First-principles data

With HSE06, we obtain for Dy3InSe6 (Pnnm) (remark: 4f levels left out) a computed bandgap of 1.38 eV. Calculations on Ga2CrTe3 (R3m) with r2SCAN+D4 yield a computed bandgap of 0.00 eV. With GW (G0W0 from r2SCAN), we obtain for BiHf₇Zr₈O₃₂ (Cmm2) (start: r²SCAN) a computed bandgap of 2.67 eV. With HSE06, we obtain for KCuZrSe3 (Cmcm) a computed bandgap of 1.04 eV. When it is measured, the band gap is 0.9 eV (powder, diffuse reflectance). With HSE06, we obtain for HgHfO3 (R-3c) a computed bandgap of 2.88 eV. With HSE06, we obtain for NaHTeOF₆ (P1) a computed bandgap of 5.30 eV. With HSE06, we obtain for Cu4Mg3MoO8 (R-3m) a computed bandgap of 1.13 eV. With HSE06, we obtain for Bi₈In₃IrTa₄O₂₇S (P1) a computed bandgap of 2.42 eV. Calculations on Ba2Sr2Ca2H7Cl4F (Pmm2) with HSE06 yield a computed bandgap of 2.81 eV. With HSE06, we obtain for K₇Na₈MoC₁₆ (Pm) a computed bandgap of 1.54 eV. With r2SCAN+U, we obtain for Zn₆Ni₂₃FeO₃₀ (Cm) a computed bandgap of 1.82 eV. With r2SCANh, we obtain for Sr₂BiScO₆ (P2₁/c) a computed bandgap of 3.64 eV. With HSE06, we obtain for AcWN₃ (Amm2) a computed bandgap of 1.04 eV. Calculations on cesium nitrate (R3̄c) with r2SCAN+rVV10 yield a computed bandgap of 3.64 eV. Calculations on Sr3TeO6 (R-3) with HSE06 yield a computed bandgap of 4.58 eV. Calculations on magnesium indium selenide (I4̄) with HSE06 yield a computed bandgap of 2.33 eV. With HSE06, we obtain for Ca5Pt2Ge2 (Cmce) a computed bandgap of 0.00 eV. With r²SCAN, we obtain for Ni₃W₇O₂₀ (C2/m) a computed bandgap of 0.00 eV. Calculations on ThPdIn (P-62m) with r²SCAN yield a computed bandgap of 0.00 eV. With HSE06, we obtain for Cu₂HgGeSe₃S (Cm) a computed bandgap of 0.68 eV. Calculations on NaReN₂ (P6₃/mmc) with HSE06 yield a computed bandgap of 0.69 eV. Calculations on Sr₃As₂S₆ (P2₁/c) with HSE06 yield a computed bandgap of 2.73 eV. With HSE06, we obtain for magnesium carbonate (Pnma) a computed bandgap of 6.51 eV. Calculations on lutetium arsenate (I4₁/a) with HSE06 yield a computed bandgap of 5.87 eV.